DFT results

Sn (No. 221)
functional: MACE-MPA-0 (machine-learned potential)
Hill-averaged shear modulus GH: 16.17 GPa
Hill Young's modulus EH: 43.37 GPa
stiffness matrix element C11: 110.3 GPa
stiffness matrix element C12: 12.88 GPa
stiffness matrix element C44: 6.02 GPa
Poisson's ratio (Hill): 0.341
measured: Sn (I41/amd): shear modulus = 19 GPa (single crystal), Young's modulus = 49.9 GPa (cast), Poisson's ratio = 0.36

SnGeO₄ (No. 119)
functional: SevenNet-l3i5+D3(BJ) (machine-learned potential)
enthalpy of formation: -1.60 eV per atom

Ru8Sn (I4/mmm)
functional: r2SCAN
density of states within about 0.2 eV of the Fermi energy: 0.801 states/eV per atom

PbSiSb₂ (No. 156)
functional: PBEsol
enthalpy of formation: 0.33 eV per atom

Ti4CO2N (P4/mmm)
functional: mTASK
computed band gap: 0.00 eV

Pb₅SiC₄ (No. 160)
functional: r²SCAN+rVV10
cell volume per atom: 19.0 Å³/atom

AlIn₄AsSb₄ (No. 160)
functional: r2SCAN
cell volume per atom: 32.6 Å³/atom

Cu₂Pb₃O₅ (No. 71)
functional: PBEsol
cell volume per atom: 14.3 Å³/atom

BaZrO3 (I4/mcm), +4.5% shear strain between [100] and [001]
functional: WC
computed band gap: 2.98 eV
measured: unstrained BaZrO3 (perovskite, Pm-3m): band gap = 5.0 eV (powder, optical spectroscopy)

VPd6In (P4/mmm), at 2.5 GPa
functional: MACE-MPA-0 (machine-learned potential)
cell volume per atom: 15.5 Å³/atom

Ga₂In₂N₃As (No. 160)
functional: MS0
cell volume per atom: 16.2 Å³/atom

Pb₂H₃I (No. 164)
functional: LDA
optical reflectivity at a wavelength of 589 nm: 39.11 %
589 nm refractive index: 4.027
k (589 nm): 1.087
193 nm refractive index: 0.965
k (193 nm): 1.607

Ti₂S₃Se (No. 156)
functional: r²SCAN+rVV10
remark: doubtful: it includes the strain energy of another functional's geometry
enthalpy of formation: -1.35 eV per atom

ZnCu (No. 59)
functional: SCAN+rVV10
remark: doubtful
⟨vF⟩: 11.63 10⁵ m/s

Ag₃Co₄ (No. 139)
functional: v2-sregTM
total magnetic moment per atom: 0.98 μB/atom

Pt4Cu3 (R3), -1.5% uniaxial strain along [1-100]
functional: MS-B86bl
density of states within about 0.2 eV of the Fermi energy: 0.805 states/eV per atom

Mo₂V₃Hf₂ (No. 166)
functional: MACE-MPA-0 (machine-learned potential)
cell volume per atom: 16.4 Å³/atom

LiAg2TaSe4 (I-4), -1.5% uniaxial strain along [100]
functional: r2SCAN
remark: doubtful
conduction-band effective mass: 0.78 mₑ

chalcopyrite GaCuTe₂, [110] axis strained uniaxially by -0.5%
functional: HSE06
mean transverse strain ε_trans: 0.135 %

GaAlNAs (No. 25), Pmm2 site ordering, fraction of unlike pairs = 44%
functional: MS0
cell volume per atom: 16.1 Å³/atom

MoDyO₄ (No. 141)
functional: MACE-MPA-0 (machine-learned potential)
stiffness matrix element C44: 26.17 GPa
Poisson's ratio (Hill): 0.408

ZnNi₂Hf (No. 123)
functional: HSEsol
Debye temperature from elastic constants: 319.9 K

Hg₃CdTe₄ (No. 121)
functional: HSE06
computed minimum direct band gap: 0.285 eV

D019 Co₃W, +2.4% (0001) biaxial strain, out-of-plane dimension fixed
functional: r2SCAN
total magnetic moment per atom: 0.46 μB/atom